Calculations on the tantalum tungsten boride TaW3B4 [No. 25] with r²SCAN yield a bulk elastic modulus of 344 GPa. As measured, Ta0.25W0.75B (alloy, Cmcm) has a bulk modulus of 340 GPa (radial X-ray diffraction in a diamond-anvil cell).
With r²SCAN, we obtain for ZrCu2Si2 [Cmcm] a bulk elastic modulus of 137 GPa.
Calculations on Sr3As2S6 (20-1) [No. 15] with band alignment in G0W0 (on r2SCAN's bands) yield an E_vac − E_VBM at the G0W0 level of 5.70 eV, a depth of the G0W0 quasiparticle conduction band edge below the vacuum level of 3.29 eV, a G0W0 valence band offset (hole barrier) from CdTe at the most stable surface of -0.59 eV, a lower of the electron and hole barriers from CdTe (G0W0) of -0.59 eV and a G₀W₀ CBO vs. CdTe at the lowest-energy facet of 1.19 eV.
With LDA against the same mixture relaxed again, we obtain for the thallium scandium oxide TlScO3 [No. 73] (compare: mixture) a ΔE_LDA vs. competing-phase mixture of 71 meV/atom.
With r2SCAN+U, we obtain for the nickel vanadium oxide NiV2O6 [No. 12] a bulk elastic modulus of 34 GPa.
With r²SCAN, we obtain for LiNd3SiS7 (10-10) [No. 173] (remark: 4f levels left out) an ionization potential (IP) of 5.72 eV.
With HSE06, we obtain for the manganese aluminum silicide MnAlSi [No. 107] a calculated E_g^dir of 2.32 eV.
With r2SCAN+rVV10, we obtain for Sc2SnO2 [I4/mmm] a bulk elastic modulus of 83 GPa.
With r²SCAN, we obtain for a (0001) slab of titanium aluminum carbide TiAl8C7 [No. 166] a surface energy σ of 1.17 J/m2.
With a learned potential, on a structure that the potential relaxed and DFT didn't, we obtain for KBa3ZnTa3N8 [No. 81] a mean atomic volume of the structure optimised with a machine-learned potential and not with DFT of 17.63 Å^3/atom, an energy of formation ΔE_f from a machine-learned interatomic potential at the geometry optimized with that potential rather than DFT of -0.970 eV per atom and a ML-potential decomposition energy (negative if stable, structure relaxed by the potential and not by DFT) of 50 meV/atom.
With r²SCAN, we obtain for the (110) surface of YRhO3 [Pnma] (remark: may be polar) a surface energy σ of 2.00 J/m2.
With r²SCAN, we obtain for the Mo-Cr compound MoCr2 [No. 227] a ρ of 8.57 g/cm3, a formation energy ΔE_cp relative to the most competing phases of 305 meV/atom, a cohesive energy per atom of 3.90 eV per atom and a Fermi-level density of states of 1.38 per eV per atom.
With r²SCAN, we obtain for a neutral vacancy on the S sublattice (V_{S}) in NaBa3SrSiS4 [No. 82] a vacancy-induced Δμ_tot of 0.80 μ_B.
With r2SCAN+rVV10, we obtain for laitakarite (Bi4Se2S) a modulus of rigidity (G) of 19 GPa and a Young's modulus of 48 GPa.
With r2SCAN+rVV10, we obtain for the Ni-Au-In compound NiAuIn3 [No. 156] a ρ of 10.22 g/cm3, a formation energy ΔE_cp relative to the most competing phases of 87 meV/atom, a cohesive energy per atom of 3.51 eV per atom and a Fermi-level density of states of 0.25 per eV per atom.
With HSE06, we obtain for SnGeO2F4 [C2/m] a calculated E_g^dir of 4.83 eV and a calculated E_g^SOC of 4.70 eV.
With r2SCAN+rVV10, we obtain for (NH4)2C2O4·H2O [Pba2] a ρ of 1.55 g/cm3, a formation energy ΔE_cp relative to the most competing phases of 35 meV/atom and a cohesive energy per atom of 4.15 eV per atom.
With r²SCAN, we obtain for the Nb-Ga compound NbGa2 [No. 62] a net magnetization of 0.00 Bohr magnetons per atom.
Calculations on BePo (11-20) [No. 186] (sites: 1) with the study of adsorption in the RPA (on RPBE's orbitals and r2SCAN+rVV10's structures) yield an adsorption energy of CO in the random phase approximation of -0.44 eV.
Calculations on CoNi3 [P63/mmc] with r²SCAN yield a net magnetization of 1.05 Bohr magnetons per atom. Experimentally, CoNi3 (Fm-3m) has a saturation moment per atom of 0.9 μB (extrapolated to 0 K and infinite field, magnetic induction).
With r2SCAN+D4, we obtain for GeS2 [No. 147] a net magnetization of 0.00 Bohr magnetons per atom.
With HSE06, we obtain for the cadmium gallium selenide CdGa2Se4 [No. 20] a calculated energy gap of 2.13 eV. Experiment gives CdGa2Se4 (defect chalcopyrite, I-4) a band gap of 2.43 eV (298 K).
Calculations on the magnesium scandium telluride MgSc2Te4 [No. 166] with DD-r2SCANH with spin-orbit coupling yield a calculated energy gap of 1.50 eV.
Calculations on the (01-12) surface of Ba3P2Te6 [R-3c] with r²SCAN yield a surface energy σ of 0.23 J/m2.
With HSE06, we obtain for CuZnAl2GeSi2BN8 [No. 3] a V/N of 9.6 Å^3/atom.
Calculations on the thallium aluminum tungsten oxide TlAlW2O8 [No. 164] with r²SCAN yield a modulus of rigidity (G) of 29 GPa and a Young's modulus of 71 GPa.
Calculations on the strontium nickel oxide Sr2NiO4 [No. 139] with r²SCAN (remark: the magnetic order is undecided) yield a max. atomic moment of 0.52 μ_B, a magnetization of 0.08 T, a Fermi-level spin polarization magnitude of 76 % and a min(E_non-FM) − E_FM of 1 meV per magnetic atom.
Calculations on LiCd2AlTe4 [I-42m] with r2SCAN+rVV10 yield a V/N of 32.0 Å^3/atom.
Calculations on C15 NdIr2 with r²SCAN (remark: 4f moments left out) yield a net magnetization of 0.00 Bohr magnetons per atom. Measurements on NdIr2 (Fd-3m) find a saturation moment per atom of 0.533 μB (MgCu2 type, 0 K).
Calculations on the indium tantalum fluoride InTaF8 [No. 65] with HSE06 yield a calculated energy gap of 6.23 eV.
With r2SCAN+rVV10, we obtain for the Zr-Bi compound Zr5Bi3 [No. 193] a ρ of 9.50 g/cm3, a formation energy ΔE_cp relative to the most competing phases of 39 meV/atom, a cohesive energy per atom of 5.13 eV per atom and a Fermi-level density of states of 0.64 per eV per atom.
Calculations on the (111) surface of ZrCu2Zn [Fm-3m] with r²SCAN yield a surface energy σ of 1.94 J/m2.